1. barium tin tetrafluoride in Amm2: DFT-HSE06 theoretical minimum direct band gap 5.436 eV, hole effective mass (harmonic mean over directions) 1.817 m_0
2. CaCd2ZnTe4 in R3m: DFT (LDA) theoretical minimum direct band gap 0.981 eV
3. lanthanum scandium oxide in P-6m2, in the LaYO3 lattice: r²SCAN+D3(BJ) theoretical minimum direct band gap 2.286 eV; vs experiment: unstrained LaScO3 (Pnma): band gap 6.0 eV (onset of optical conductivity)
4. KYS2 in R-3m, +2% biaxial strain in the (11-20) plane, other dimensions held: GAM theoretical minimum direct band gap 3.195 eV
5. Lu2C3N6 in R32, biaxially strained by +2.25% in the (10-10) plane: HISS theoretical minimum direct band gap 5.455 eV
6. K2Mg2AsSb in P4mm: B1WC theoretical minimum direct band gap 1.860 eV
7. CdBeSSe in Pmn21, +0.8% biaxial strain in the (001) plane: DFT-HSE06 theoretical minimum direct band gap 2.968 eV
8. SnSSe in P3m1: HSE06+D3(BJ) theoretical minimum direct band gap 1.786 eV
9. lutetium sesquiselenide in R-3c: DFT (LDA) theoretical minimum direct band gap 2.081 eV
10. Hf2N2Se in P63/mmc, +1.5% biaxial strain in the (0001) plane, other dimensions held: DFT-HSE06 theoretical minimum direct band gap 2.722 eV, E_strain 8.676 meV/atom, average in-plane stress (tensile positive) 5.988 GPa
11. Ga3AlAsSb3 in Pmm2: DFT-PBEsol theoretical minimum direct band gap 0.234 eV
12. Cd2InPN4 in Pmn21, in the Mg2InPN4 lattice: r²SCAN+D4 theoretical minimum direct band gap 1.200 eV
13. Na2ZnSnSeTe3 in Cm: HISS theoretical minimum direct band gap 1.425 eV
14. magnesium boronitride in P4/mmm: DFT-r2SCAN theoretical minimum direct band gap 0.843 eV
15. Na2Ga2O2SSe in Pm, biaxially strained by +2% in the (001) plane: DFT-HSE06 theoretical minimum direct band gap 3.579 eV
16. KBa2SbO5 in Immm: GAM theoretical minimum direct band gap 2.693 eV